First-principles data

crystal  space group  case  measured  theory  remark  result
α-quartz SiO2  -  -  shear modulus = 45.6 GPa (quartz, isotropic polycrystalline average), Young's modulus = 76 GPa (quartz, single crystal, whisker, along whisker axis), Poisson's ratio = 0.084 (single crystal, Hill average of measured single-crystal constants), longitudinal speed of sound = 6.05 km/s (quartz, isotropic average), transverse speed of sound = 4.09 km/s (295 K, Voigt-Reuss-Hill average of measured elastic constants)  non-SCC DFTB (tight binding)  -  G_VRH 35.06 GPa; VRH Young's modulus 71.43 GPa; total energy with respect to the P3121 structure 0.00 meV atom⁻¹; Poisson's ratio (Voigt–Reuss–Hill average) 0.019; aggregate compressional wave velocity V_P 5.140 km s⁻¹; speed of sound (shear waves, polycrystal) 3.600 km s⁻¹
YGaN2  P3m1  -  -  SevenNet-l3i5 (machine-learned potential)  -  G_VRH 31.41 GPa; VRH Young's modulus 86.92 GPa; single-crystal elastic constant C11 172.4 GPa; single-crystal elastic constant C12 85.68 GPa; single-crystal elastic constant C13 105.4 GPa; single-crystal elastic constant C33 186.8 GPa
Ba2LaAg5Te6  C2/m  -  -  MACE-MPA-0 (machine-learned potential)  -  G_VRH 14.99 GPa; VRH Young's modulus 38.88 GPa
Hf3SSe5  P3m1  -  -  PET-OMAD-S+D3(BJ) (machine-learned potential)  -  G_VRH 32.76 GPa; VRH Young's modulus 78.89 GPa; single-crystal elastic constant C11 116.5 GPa; single-crystal elastic constant C12 23.57 GPa; single-crystal elastic constant C13 16.89 GPa; single-crystal elastic constant C33 67.09 GPa
YNbO4  P-1  -  -  SevenNet-0 (machine-learned potential)  -  G_VRH 33.39 GPa; VRH Young's modulus 90.69 GPa; total energy with respect to the P-4m2 structure -191.5 meV atom⁻¹; Poisson's ratio (Voigt–Reuss–Hill average) 0.358; aggregate compressional wave velocity V_P 5.356 km s⁻¹; speed of sound (shear waves, polycrystal) 2.518 km s⁻¹
Ga5P3As2  Imm2  on the lattice of In5P3As2  -  PET-OMAD-S+D3(BJ) (machine-learned potential)  -  G_VRH 34.14 GPa; VRH Young's modulus 68.81 GPa; Poisson's ratio (Voigt–Reuss–Hill average) 0.008; aggregate compressional wave velocity V_P 4.245 km s⁻¹; speed of sound (shear waves, polycrystal) 2.990 km s⁻¹; Debye temperature from elastic constants 327.2 K
In3P2As  C2221  -  -  GFN1-xTB (tight binding)  -  G_VRH 21.19 GPa; VRH Young's modulus 57.11 GPa; maximum zone-centre phonon frequency ω_max of the modelled cell 339.7 cm-1; energy difference ΔE with respect to the C222 ordered configuration -0.514 meV atom⁻¹; Poisson's ratio (Voigt–Reuss–Hill average) 0.347; empirical-model Hv 3.200 GPa
zincblende InP  -  -  shear modulus = 34.3 GPa (isotropic average of measured elastic constants), Young's modulus = 89 GPa, C11 = 102.2 GPa (zinc blende, 300 K), C12 = 56 GPa, C44 = 45.6 GPa (zincblende, 300 K)  DFT-PBEsol  -  G_VRH 32.35 GPa; VRH Young's modulus 83.56 GPa; single-crystal elastic constant C11 94.60 GPa; single-crystal elastic constant C12 52.84 GPa; single-crystal elastic constant C44 43.39 GPa
LaMn3Si2  P6/mmm  -  -  SevenNet-l3i5 (machine-learned potential)  -  G_VRH 40.19 GPa; VRH Young's modulus 106.4 GPa; single-crystal elastic constant C11 129.2 GPa; single-crystal elastic constant C12 87.67 GPa; single-crystal elastic constant C13 69.19 GPa; single-crystal elastic constant C33 207.1 GPa
NbWCo6  P-6m2  -  -  PET-OMat-S (machine-learned potential)  -  G_VRH 124.4 GPa; VRH Young's modulus 317.9 GPa; single-crystal elastic constant C11 419.5 GPa; single-crystal elastic constant C12 169.5 GPa; single-crystal elastic constant C13 129.9 GPa; single-crystal elastic constant C33 445.6 GPa
GaSb  F-43m  on the lattice of InSb  unstrained GaSb (sphalerite, F-43m): Young's modulus = 76 GPa, Poisson's ratio = 0.3; unstrained GaSb (zincblende, F-43m): shear modulus = 35.4 GPa (isotropic polycrystal average)  PET-OMAD-S (machine-learned potential)  -  G_VRH 23.49 GPa; VRH Young's modulus 52.29 GPa; single-crystal elastic constant C11 48.16 GPa; single-crystal elastic constant C12 9.71 GPa; single-crystal elastic constant C44 26.85 GPa; Poisson's ratio (Voigt–Reuss–Hill average) 0.113
Sr2AsF  P4/mmm  -  -  DFT-PBEsol  doubtful  G_VRH 31.33 GPa; VRH Young's modulus 77.06 GPa; single-crystal elastic constant C11 107.0 GPa; single-crystal elastic constant C12 42.54 GPa; single-crystal elastic constant C13 9.74 GPa; single-crystal elastic constant C33 96.15 GPa
AlBN2  P3m1  -  -  PET-OMAD-S (machine-learned potential)  -  G_VRH 136.8 GPa; VRH Young's modulus 346.7 GPa; single-crystal elastic constant C11 412.1 GPa; single-crystal elastic constant C12 167.9 GPa; single-crystal elastic constant C13 117.7 GPa; single-crystal elastic constant C33 616.3 GPa
Li3As  Fm-3m  -  -  PW91  -  G_VRH 30.84 GPa; VRH Young's modulus 72.34 GPa; single-crystal elastic constant C11 56.30 GPa; single-crystal elastic constant C12 27.15 GPa; single-crystal elastic constant C44 50.66 GPa
Ga2TeSe  R3m  -  -  PET-OMAD-S+D3(BJ) (machine-learned potential)  -  G_VRH 22.69 GPa; VRH Young's modulus 56.57 GPa; single-crystal elastic constant C11 86.01 GPa; single-crystal elastic constant C12 25.44 GPa; single-crystal elastic constant C13 16.18 GPa; single-crystal elastic constant C33 56.63 GPa
w-BN  P63mc  -  BN (cubic, F-43m): shear modulus = 405 GPa (polycrystal, 298 K, binderless sintered, grain size 2-12 um); BN (phase not stated): Young's modulus = 83 GPa (ceramic, hot-pressed, 5% porosity)  DFT-PBEsol  -  G_VRH 389.5 GPa; VRH Young's modulus 875.0 GPa; single-crystal elastic constant C11 951.0 GPa; single-crystal elastic constant C12 139.8 GPa; single-crystal elastic constant C13 62.17 GPa
Ti3WNi2Al6  P2/m  -  -  PET-OMat-S (machine-learned potential)  -  G_VRH 58.33 GPa; VRH Young's modulus 152.9 GPa
wurtzite SiGe  -  -  -  SevenNet-l3i5 (machine-learned potential)  -  G_VRH 38.51 GPa; VRH Young's modulus 98.05 GPa; total energy with respect to the Pmm2 structure 32.98 meV atom⁻¹; Poisson's ratio (Voigt–Reuss–Hill average) 0.273; empirical-model Hv 5.816 GPa; aggregate compressional wave velocity V_P 5.686 km s⁻¹
CsCl-type RuSi  -  -  -  DFT-r2SCAN  -  G_VRH 117.7 GPa; VRH Young's modulus 310.1 GPa; single-crystal elastic constant C11 549.6 GPa; single-crystal elastic constant C12 149.2 GPa; single-crystal elastic constant C44 81.26 GPa; Poisson's ratio (Voigt–Reuss–Hill average) 0.317
ZrWSn2S8  C2/m  -  -  MACE-MPA-0 (machine-learned potential)  -  G_VRH 23.75 GPa; VRH Young's modulus 58.97 GPa; Poisson's ratio (Voigt–Reuss–Hill average) 0.241; aggregate compressional wave velocity V_P 3.905 km s⁻¹; speed of sound (shear waves, polycrystal) 2.280 km s⁻¹; Debye temperature from elastic constants 263.6 K
Cs2TlGaF6  Fm-3m  -  -  PBE+D3(BJ)  -  G_VRH 13.57 GPa; VRH Young's modulus 36.26 GPa; single-crystal elastic constant C11 67.71 GPa; single-crystal elastic constant C12 21.42 GPa; single-crystal elastic constant C44 9.35 GPa
rock-salt LaP  Fm-3m  -  -  PET-MAD-S 1.6 (machine-learned potential)  -  G_VRH 48.48 GPa; VRH Young's modulus 120.5 GPa; single-crystal elastic constant C11 182.8 GPa; single-crystal elastic constant C12 25.72 GPa; single-crystal elastic constant C44 34.74 GPa; Poisson's ratio (Voigt–Reuss–Hill average) 0.243
In4NP2As  R3m  -  -  PET-MAD-S 1.6 (machine-learned potential)  -  G_VRH 30.76 GPa; VRH Young's modulus 80.58 GPa; single-crystal elastic constant C11 113.7 GPa; single-crystal elastic constant C12 48.59 GPa; single-crystal elastic constant C13 42.03 GPa; single-crystal elastic constant C33 145.0 GPa
Cd3SSeTe  P3m1  -  -  DFT-PBEsol  doubtful  G_VRH 12.29 GPa; VRH Young's modulus 34.06 GPa; single-crystal elastic constant C11 68.35 GPa; single-crystal elastic constant C12 44.26 GPa; single-crystal elastic constant C13 35.68 GPa; single-crystal elastic constant C33 80.19 GPa
Fe6CoNi5  P4/mmm  -  -  MACE-MPA-0 (machine-learned potential)  -  G_VRH 75.58 GPa; VRH Young's modulus 197.2 GPa; single-crystal elastic constant C11 210.6 GPa; single-crystal elastic constant C12 147.1 GPa; single-crystal elastic constant C13 133.3 GPa; single-crystal elastic constant C33 273.4 GPa
In3B2AlSb6  C222  -  -  SevenNet-0 (machine-learned potential)  doubtful: it relaxed to a cell whose proportions differ from the given one's by over 8%  G_VRH 10.63 GPa; VRH Young's modulus 29.63 GPa; Poisson's ratio (Voigt–Reuss–Hill average) 0.394; empirical-model Hv 1.605 GPa; aggregate compressional wave velocity V_P 3.305 km s⁻¹; speed of sound (shear waves, polycrystal) 1.383 km s⁻¹
calcite-type ScBO3  R-3c  -  -  PET-OMat-S (machine-learned potential)  -  G_VRH 77.86 GPa; VRH Young's modulus 200.6 GPa; single-crystal elastic constant C11 322.6 GPa; single-crystal elastic constant C12 118.9 GPa; single-crystal elastic constant C13 98.21 GPa; single-crystal elastic constant C33 193.9 GPa
Al4SbAs2P  P-42m  -  -  GFN1-xTB (tight binding)  -  G_VRH 22.74 GPa; VRH Young's modulus 61.57 GPa; single-crystal elastic constant C11 93.45 GPa; single-crystal elastic constant C12 57.64 GPa; single-crystal elastic constant C13 58.85 GPa; single-crystal elastic constant C33 95.76 GPa
PtNi5  P2/m  -  -  MEAM (force field)  -  G_VRH 81.96 GPa; VRH Young's modulus 216.3 GPa
InGa4P2As3  R3m  -  -  PET-MAD-S 1.6 (machine-learned potential)  -  G_VRH 39.11 GPa; VRH Young's modulus 97.85 GPa; single-crystal elastic constant C11 123.8 GPa; single-crystal elastic constant C12 39.40 GPa; single-crystal elastic constant C13 31.31 GPa; single-crystal elastic constant C33 138.0 GPa
Mg2CdZnO4  Cm  -  -  DFT-PBEsol  -  G_VRH 78.41 GPa; VRH Young's modulus 202.0 GPa; maximum zone-centre phonon frequency ω_max of the modelled cell 583.5 cm-1; energy difference ΔE with respect to the P4/mmm ordered configuration -34.45 meV atom⁻¹
Y2ScInN4  R3m  -  -  PET-OMAD-S (machine-learned potential)  -  G_VRH 99.99 GPa; VRH Young's modulus 251.7 GPa; single-crystal elastic constant C11 326.9 GPa; single-crystal elastic constant C12 105.7 GPa; single-crystal elastic constant C13 94.63 GPa; single-crystal elastic constant C33 319.2 GPa